{"compound": "TlSbTeO6", "space_group": "P312", "method": "rev-vdW-DF2", "calculated direct band gap [eV]": 2.000}
{"compound": "TaNiGa", "space_group": "F-43m", "system": "-2% biaxial strain in the (001) plane", "method": "hybrid DFT (HSE06)", "theoretical density [g/cm³]": 11.39, "mean nearest-neighbour distance [Å]": 2.448, "smallest first-neighbour distance of gallium [Å]": 2.448, "d_max from Ga to its first coordination shell [Å]": 2.448, "εzz (z normal to the (001) plane) [%]": 1.688}
{"compound": "Ge2MgS2Te", "space_group": "P3m1", "method": "hybrid DFT (HSE06)", "calculated electronic band gap [eV]": 0.9}
{"compound": "ilmenite-type ZnSiO3", "space_group": "R-3", "method": "DD-r2SCANH", "calculated electronic band gap [eV]": 7.3}
{"compound": "Tl3InF4", "space_group": "I4mm", "method": "r2SCAN+rVV10", "remark": "doubtful: the cell and its end members may not have kept one structure", "enthalpy of mixing ΔH_mix from the P4/nmm end members TlF and InF [meV/atom]": -6.128}
{"compound": "CoAsO4", "space_group": "C2/m", "system": "-2.4% biaxial strain in the (100) plane", "method": "r2SCAN+D3(BJ)", "calculated direct band gap [eV]": 2.218}
{"compound": "Mg2AuCu", "space_group": "P4/mmm", "method": "r2SCAN+rVV10", "heat of formation [eV/atom]": -0.3}
{"compound": "ZnO", "experiment": "highest zone-centre phonon 551.7 cm⁻¹ (single crystal, 10 K, inelastic neutron scattering)", "method": "DFT (r2SCAN)", "remark": "without LO-TO splitting", "highest optical phonon frequency at Γ [1/cm]": 544}
{"compound": "P2Te5", "space_group": "C2/m", "method": "HSE06+D3(BJ)", "average DOS within approximately ±0.2 eV of the Fermi level [states/eV per atom]": 0.060}
{"compound": "CuCd2GaS4", "space_group": "I-4", "system": "cell parameters taken from CuHg2GaS4", "method": "DFT (r2SCAN)", "remark": "without LO-TO splitting", "highest optical phonon frequency at Γ [1/cm]": 337}
{"compound": "Sr2SnO4", "space_group": "Cmce", "method": "DFT-PBEsol", "lowest Γ-point phonon frequency excluding acoustic modes (imaginary reported as negative) [1/cm]": -29.27}
{"compound": "Co2PtNi", "space_group": "I4/mmm", "system": "biaxial ε∥ = -3%, (100) plane", "method": "DFT-PBEsol", "remark": "without LO-TO splitting", "highest optical phonon frequency at Γ [1/cm]": 272}
{"compound": "Ta2Pd", "space_group": "P4/nmm", "method": "DFT (r2SCAN)", "lowest Γ-point phonon frequency excluding acoustic modes (imaginary reported as negative) [1/cm]": 80.21}
{"compound": "Cd3Hg3Se5Te", "space_group": "P3m1", "system": "-1.5% biaxial strain in the (10-10) plane, other dimensions held", "method": "DFT-PBEsol", "remark": "without LO-TO splitting", "highest optical phonon frequency at Γ [1/cm]": 195}
{"compound": "anhydrite II (CaSO4)", "system": "+1.6% uniaxial deformation along [100], cell otherwise fixed", "method": "PET-OMat-S (machine-learned potential)", "E(ε) − E(0) [meV/atom]": 1.068, "uniaxial normal stress (compression negative) [GPa]": 1.580}
{"compound": "TlScF6", "space_group": "R-3", "method": "PET-OMat-S (machine-learned potential)", "lowest Γ-point phonon frequency excluding acoustic modes (imaginary reported as negative) [1/cm]": 79.86}
{"compound": "TiTa2V3N6", "space_group": "P3m1", "system": "cell parameters taken from TiTa2Nb3N6", "method": "DFT-PBEsol", "net magnetic moment μ [μB/atom]": 0.1}
{"compound": "SrCaS2O8", "space_group": "R-3", "method": "r2SCAN+D4", "remark": "without LO-TO splitting", "highest optical phonon frequency at Γ [1/cm]": 1182}
{"compound": "Be2SeS", "space_group": "Cmmm", "method": "WC", "heat of formation [eV/atom]": -0.9}
{"compound": "Hf2TiCoV4Ge4", "space_group": "Amm2", "system": "at 15 GPa", "method": "DFT (r2SCAN)", "lowest Γ-point phonon frequency excluding acoustic modes (imaginary reported as negative) [1/cm]": -41.18}
{"compound": "Cu3RhAl4", "space_group": "Im-3m", "method": "DFT-PBEsol", "bulk modulus B0 [GPa]": 154}
{"compound": "NbOI2", "space_group": "C2", "experiment": "NbOI2 (C2): optical gap 1.74 eV (nanostructure, 100 nm, optical absorption)", "method": "rVV10", "calculated electronic band gap [eV]": 0.7}
{"compound": "Li2MgGeTe4", "space_group": "I-4", "method": "DFT (r2SCAN)", "lowest Γ-point phonon frequency excluding acoustic modes (imaginary reported as negative) [1/cm]": 45.12, "mean high-frequency relative permittivity": 6.072, "orientationally averaged refractive index in the long-wavelength limit": 2.464}
{"compound": "SnGe2Br6", "space_group": "C2/m", "method": "rVV10", "remark": "without LO-TO splitting", "highest optical phonon frequency at Γ [1/cm]": 171}
{"compound": "CdSc2O4", "space_group": "P-42m", "method": "DFT (LDA)", "mh* (harmonic average over directions) [m_0]": 1.739}
{"compound": "Au5Pt3", "space_group": "P4/mmm", "method": "DFT-PBEsol", "remark": "without LO-TO splitting", "highest optical phonon frequency at Γ [1/cm]": 173}
{"compound": "Co3NiFe4", "space_group": "Im-3m", "method": "DFT (r2SCAN)", "V/N [Å3/atom]": 11}
{"compound": "Co2AlGe2", "space_group": "P-3m1", "system": "biaxial ε∥ = -2%, (0001) plane", "method": "DFT (LDA)", "V/N [Å3/atom]": 13}
{"compound": "FrAuS", "space_group": "Cmcm", "method": "PET-MAD-S 1.6+D3(BJ) (machine-learned potential)", "remark": "doubtful: it relaxed to a cell whose proportions differ from the given one's by over 8%; without LO-TO splitting", "highest optical phonon frequency at Γ [1/cm]": 360}
{"compound": "ScCoRhSi2", "space_group": "I-4m2", "method": "SevenNet-l3i5 (machine-learned potential)", "second-order elastic constant C44 [GPa]": 47.54, "Hill-averaged Poisson ratio": 0.354, "longitudinal wave velocity of the polycrystalline aggregate [km/s]": 6.144, "shear sound speed (polycrystalline) [km/s]": 2.919, "Debye temperature ΘD from the average sound velocity [K]": 398.5}
{"compound": "NbW2Mo2C5", "space_group": "P3m1", "method": "DFT-PBEsol", "intrinsic resistivity at 300 K [μΩ cm]": 20}
{"compound": "SrNb2Cu2", "space_group": "I4/mmm", "system": "cell parameters taken from SrNb2Ir2", "method": "DFT (r2SCAN)", "average DOS within approximately ±0.2 eV of the Fermi level [states/eV per atom]": 1.506}